{"formula": "ZnAl2GeO6", "sg": "P-3m1", "xc": "PBE+D3(BJ)", "enthalpy of formation [eV atom⁻¹]": -2.17}
{"formula": "hexagonal LaAu2", "sg": "P6/mmm", "xc": "PET-OMat-S (machine-learned potential)", "lowest zone-centre optic mode frequency (negative when imaginary) [cm^-1]": 51.69}
{"formula": "Hf3CoPd2Ge3", "sg": "Amm2", "xc": "r2SCAN", "mean atomic volume [Å3/atom]": 16.2}
{"formula": "orthorhombic B7N2P3As2", "sg": "Imm2", "xc": "PBE", "remark": "doubtful: the gap is so narrow that the bands may be inverted", "average electron effective mass [m₀]": 0.32}
{"formula": "Li2PdCd", "sg": "Fm-3m", "case": "on the lattice of Li2PdAg", "xc": "PBE", "near-Fermi-level density of states (DOS, window half-width ≈ 0.2 eV) [states/eV per atom]": 0.323}
{"formula": "cubic AuGaSi", "sg": "F-43m", "xc": "RPBE", "lowest zone-centre optic mode frequency (negative when imaginary) [cm^-1]": 74.00}
{"formula": "HfTiS4", "sg": "I-4m2", "case": "+0.5% biaxial strain in the (100) plane", "xc": "r2SCAN", "mean atomic volume [Å3/atom]": 22.0}
{"formula": "rhombohedral TlGaPAs", "sg": "R3m", "xc": "PET-OMAD-S (machine-learned potential)", "remark": "without LO-TO splitting", "highest phonon wavenumber at q = 0 (without LO–TO splitting) [cm^-1]": 327}
{"formula": "monoclinic ordered Sc0.5In0.25Al0.25N", "sg": "P2/m", "xc": "HSE06", "calculated E_gap [eV]": 2.60}
{"formula": "T2-MgAl2C2", "case": "biaxial ε_∥ = -0.8%, (11-20) plane", "xc": "HSE06", "calculated E_gap [eV]": 2.49}
{"formula": "Fe2P", "sg": "Pnma", "experimental value": "Fe2P (P-62m): volume 10.77 Å³/atom (diffraction)", "xc": "PET-OMat-S (machine-learned potential)", "mean atomic volume [Å3/atom]": 11.0}
{"formula": "orthorhombic ordered W0.75Mo0.25Se1.5Te0.5", "sg": "Pmm2", "xc": "r2SCAN", "remark": "doubtful: it includes the strain energy of another functional's geometry", "enthalpy of formation [eV atom⁻¹]": -0.49}
{"formula": "tetragonal bismuth antimonate", "sg": "I4_1/a", "case": "external pressure of 5 GPa", "xc": "PBE", "average electron effective mass [m₀]": 0.76}
{"formula": "Ruddlesden-Popper Sr3Fe2O6", "case": "biaxial ε_∥ = -1.2%, (110) plane", "xc": "PBE", "magnetic moment [Bohr magnetons per atom]": 0.78}
{"formula": "Mo", "sg": "Im-3m", "experimental value": "plasma energy 7.5 eV; Mo (Im-3m): product of resistivity and mean free path 7.7 10⁻¹⁶ Ω m² (film, 295 K, by Fuchs' model, Fuchs-Sondheimer fit of resistivity against thickness)", "xc": "WC", "near-Fermi-level density of states (DOS, window half-width ≈ 0.2 eV) [states/eV per atom]": 0.624, "average Fermi velocity [10⁵ m/s]": 8.035, "isotropically averaged Drude plasma energy [eV]": 8.845, "direction-averaged ρλ [10⁻¹⁶ Ω m²]": 5.827}
{"formula": "monoclinic Cd4SiS6", "sg": "Cc", "case": "+3% shear deformation between [010] and [001]", "xc": "PBE+D4", "average electron effective mass [m₀]": 0.19}